First-principles data

[PET-OMat-S (machine-learned potential)] FeCo2PdB4 (Pm): cell volume per atom = 8.5 A^3/atom
[DFT (PBEsol)] NbWO5 (I4mm), at 4.5 GPa: cell volume per atom = 17.7 A^3/atom
[DFT (PBEsol)] rock-salt PbSe (Fm-3m): cell volume per atom = 28.4 A^3/atom [measured: volume = 28.67 Å³/atom (298 K, diffraction)]
[PET-OMat-S (machine-learned potential)] Sn2Si3Ge5 (R3m): cell volume per atom = 25.0 A^3/atom
[MACE-MPA-0 (machine-learned potential)] ordered Ge0.25Si0.75 (#156), -0.8% uniaxial strain parallel to [0001]: cell volume per atom = 21.1 A^3/atom
[DFT (PBEsol)] ZrNb3C2N2 (P3m1): cell volume per atom = 11.0 A^3/atom
[DFT (PBE)] Ti2InC (#194), +1.5% uniaxial strain parallel to [11-20]: cell volume per atom = 15.4 A^3/atom
[DFT (PBEsol)] LaLuO3 (P3m1), -1.6% biaxial strain in the (0001) plane: cell volume per atom = 13.9 A^3/atom
[PBE+U] TbGdNi2B8 (#139): cell volume per atom = 10.2 A^3/atom
[rigid-ion Morse (force field)] BaSrTi2O6 (#6) (remark: doubtful): cell volume per atom = 12.4 A^3/atom
[DFT (PBE)] WCrN (#129), +1% uniaxial strain parallel to [110]: cell volume per atom = 10.8 A^3/atom
[MACE-MPA-0 (machine-learned potential)] Cr2WMoN4 (#156), ordered P3m1 structure with 9% unlike-atom pairs: cell volume per atom = 9.3 A^3/atom
[CHGNet 0.3.0 (machine-learned potential)] Ba2NdSbO6 (#148), -1.2% uniaxial strain parallel to [0001]: cell volume per atom = 16.2 A^3/atom [measured: unstrained Ba2NdSbO6 (Fm-3m): volume = 15.59 Å³/atom (diffraction)]
[PBE+U] K2Fe2Sn2O7 (#2): cell volume per atom = 19.1 A^3/atom
[PET-MAD-S 1.6 (machine-learned potential)] ordered Mg0.5Zn0.5Te (#115), biaxially strained by +1% in the (001) plane: cell volume per atom = 31.3 A^3/atom
[DFT (PBE)] RbAgAu6S4 (#8): cell volume per atom = 27.9 A^3/atom